| Formula | Space group | Theory | Remark | Result | experimental value |
|---|---|---|---|---|---|
| TlCoFe2Br8 | P1 | r²SCAN+U+rVV10 | - | magnetisation 0.19 T | - |
| triclinic C7H13N3O3 | P-1, no. 2 | HSE06 hybrid DFT | - | calculated band gap 6.3 eV | - |
| MgRuGa2 | P21/c | r2SCAN meta-GGA | - | absorption of a small sphere in water (400 to 700 nm) 13 μm²/μm³; absorption of a small sphere in water (700 to 1350 nm) 5.7 μm²/μm³ | - |
| rhombohedral Yb2S3 (diytterbium trisulfide) | R-3c, no. 167 | r2SCAN meta-GGA | - | net magnetic moment 0.0 μB/atom | - |
| K3Li2AuF9 | C2/m | r2SCAN meta-GGA | - | volume 14 Å³/atom | - |
| orthorhombic Ca5Al2Sb6 | Pbam, no. 55 | r²SCAN+rVV10 | - | bulk modulus 45 GPa | bulk modulus = 39.4 GPa (polycrystal, 300 K, ultrasonic sound velocities) |
| ScMgRhPt | F-43m | r2SCAN meta-GGA | - | formation energy -1.0 eV/atom | - |
| hexagonal V4InSnC2 | P-6m2, no. 187 | r2SCAN meta-GGA | - | field gradient Vzz (In) -20.4 ×10²¹ V/m²; field gradient's asymmetry (In) 0.02; quadrupole coupling size (In) 381 MHz; highest NQR line (In) 63.5 MHz; field gradient Vzz (Sn) -26.4 ×10²¹ V/m²; field gradient's asymmetry (Sn) 0.02 | - |
| Mg6Sn2Ge | P-3m1 | r²SCAN shifted to the HSE06 gap | - | refractive index at long wavelengths 3.86; electronic permittivity 14.9; refractive index at 589 nm 5.37; birefringence at long wavelengths 0.017; birefringence at 589 nm 0.237; onset of direct absorption at 1 per μm 1.36 eV | - |
| tetragonal La2SbO | P4/nmm, no. 129 | r²SCAN+rVV10 | metallic, and in good metals electrons carry most of the heat | electronic thermal conductivity by Wiedemann Franz at 300 K (r2SCAN) 16 W/(m K); bulk over shear modulus 2.11; longitudinal sound speed 4.35 km/s; transverse sound speed 2.34 km/s; mean sound speed 2.62 km/s; Debye temperature 264 K; minimum lattice thermal conductivity 0.58 W/(m K) | - |
| monoclinic AgCrZrS4 | Cm, no. 8 | r²SCAN shifted to the HSE06 gap | - | calculated onset above band gap 0.12 eV; onset of direct absorption at 10 per μm 2.22 eV; direct absorption at 589 nm 8.7 per μm; efficiency of an ideal solar cell 0.5 μm thick by direct absorption 26.3 % | - |
| monoclinic Na2ZnPtO4 | P2/m, no. 10 | HSE06 hybrid DFT | - | calculated band gap 2.6 eV | - |
| monoclinic Ni3Pt2Zn4 | C2/m, no. 12 | r2SCAN meta-GGA | - | volume 13 Å³/atom | - |
| Ba2YF8 | C2/m | r2SCAN meta-GGA | - | net magnetic moment 0.1 μB/atom | - |
| rhombohedral AgRu3O12 | R3c, no. 161 | r2SCAN meta-GGA | - | field gradient Vzz (Ag) -0.25 ×10²¹ V/m²; field gradient's asymmetry (Ag) 0.00; field gradient Vzz (Ru) 5.98 ×10²¹ V/m²; field gradient's asymmetry (Ru) 0.83; quadrupole coupling size (Ru) 66.5 MHz; highest NQR line (Ru) 18.1 MHz | - |
| orthorhombic Nb12IrSn3 | Pmmm, no. 47 | r2SCAN meta-GGA | - | resistivity times mean free path along worst axis 25.5 ×10⁻¹⁶ Ω m² | - |
| orthorhombic Zr5Rh2In4 | Pbam, no. 55 | r2SCAN meta-GGA | - | resistivity times mean free path along worst axis 176 ×10⁻¹⁶ Ω m² | - |
| Zr4CuZn | P4/mcc | r2SCAN meta-GGA | - | volume 20 Å³/atom | - |
| La4AgAl | P4/mmm | r2SCAN meta-GGA | metallic, and in good metals electrons carry most of the heat | bulk over shear modulus 1.75; longitudinal sound speed 3.23 km/s; transverse sound speed 1.84 km/s; mean sound speed 2.04 km/s; Debye temperature 193 K; minimum lattice thermal conductivity 0.39 W/(m K) | - |
| triclinic TlAsClF3 | P-1, no. 2 | r2SCAN meta-GGA | - | energy above hull 0.0 meV/atom; cohesive energy 3.39 eV/atom; density 4.88 g/cm³; formation energy with spin-orbit coupling -1.874 eV/atom | - |
| Sc3Ni2In3 | P-62m | r2SCAN meta-GGA | - | shear modulus 47.3 GPa; Young's modulus 121 GPa; Poisson ratio 0.28; density 6.54 g/cm³; hydrostatic bulk modulus 91.7 GPa; universal anisotropy index 0.18 | - |
| orthorhombic C3H12F3N | Pnma, no. 62 | HSE06 hybrid DFT | - | calculated least direct gap 9.49 eV; calculated band gap with spin-orbit coupling 9.46 eV | - |
| vacancy-ordered double perovskite cesium hexaiodoplatinate(IV) | - | r²SCAN+rVV10 | - | gap slope with pressure -180 meV/GPa; calculated gap slope with log volume 2.62 eV; calculated least direct gap slope with log volume 2.52 eV; hydrostatic bulk modulus 14.5 GPa | - |
| triclinic C16H13BrFN3O2S | P-1, no. 2 | r²SCAN+rVV10 | - | volume 11 Å³/atom | - |